| Compound | Space group | Theory | Mean atomic volume [Å³/atom] | observed |
|---|---|---|---|---|
| Sn₂Ge₂TeSe₃ | Cm, #8 | SevenNet-l3i5 (machine-learned potential) | 27.3 | - |
| Ru2Ge3 | P-4c2 | r2SCAN | 15.3 | volume 14.76 Å³/atom (diffraction) |
| RbY₂TlS₄ | P-6m2, #187 | r2SCAN | 26.8 | - |
| Hg₂Zn₅Cd₃S₂Te₈ | P1, #1 | Stillinger-Weber (force field) | 29.0 | - |
| PbZnTe₂ | R3m, #160 | r²SCAN+D3(BJ) | 34.5 | - |
| LaY₃In₂ | Pmc2₁, #26 | MACE-MPA-0 (machine-learned potential) | 29.7 | - |
| BaTiS3 | P4mm | r2SCAN | 22.6 | BaTiS3 (P63/mmc): volume 22.92 Å³/atom (diffraction) |
| RbCuO₂ | C2/c, #15 | PBEsol | 19.4 | RbCuO2 (Cmcm): volume 19.50 Å³/atom (diffraction) |